Simulation summary

Compound, Symmetry, System, Method, Remark, Result, lab value
PdPt5Al6, C2/m, -, DFT (PBEsol), -, formation enthalpy -0.9 eV/atom, -
ordered Sn0.5GeSi1.5N4, Pm, "ε_[100] = -3%, uniaxial", DFT (PBEsol), -, first-shell Sn bond distance (max.) 2.034 angstrom; mean strain normal to the load axis 0.811 %, -
YIn2N3, C2/c, -, DFT (r2SCAN), -, cell volume per atom 13 A^3/atom, -
half-Heusler ScNiSb, -, -, DFT (PBEsol), -, computed lowest direct bandgap 1.282 eV, -
tungsten diselenide (WSe2), -, 2D form, DFT (PBE), -, lowest ω_opt(Γ) (< 0 if imaginary) 168.6 cm^-1, -
B27 iron monoboride, -, spin-paired calculation, DFT (r2SCAN), doubtful: it includes the strain energy of another functional's geometry, energy relative to the ferromagnetically initialized state 325.9 meV per Fe atom, -
α-tin, Fd-3m, -, DFT-LDA, -, cell volume per atom 34 A^3/atom, volume = 34.19 Å³/atom (diffraction)
L12 Pd3Pt, -, -, rev-vdW-DF2, doubtful, average Fermi velocity 2.540 10⁵ m/s, -
hcp cobalt, P6_3/mmc, "ε_[0001] = +2%, uniaxial", DFT (r2SCAN), -, electronic DOS in a window of about ±0.2 eV centered on the Fermi energy 0.777 states/eV per atom; average Fermi velocity 4.042 10⁵ m/s; spin polarization near the Fermi level -70.40 %; highest spin moment of any atom 1.931 Bohr magnetons, "unstrained Co (P63/mmc): ordered moment = 1.71 μB (powder, for Co)"
Zn2CdO3, Cmc21, -, HSE06@PBE, -, computed lowest direct bandgap 1.829 eV, -
cobalt orthosilicate (Co2SiO4), Fd-3m, (110) in-plane biaxial strain of +2.4%, DFT (PBEsol), -, electronic DOS in a window of about ±0.4 eV centered on the Fermi energy 0.567 states/eV per atom; spin polarization near the Fermi level -99.30 %; highest spin moment of any atom 2.544 Bohr magnetons; average in-plane stress (tensile positive) 7.751 GPa, "unstrained Co2SiO4 (olivine, Pnma): ordered moment = 3.3 μB (for Co, neutron diffraction)"
Hf9W4Co, P63/mmc, -, DFT (PBE), -, cell volume per atom 20 A^3/atom, -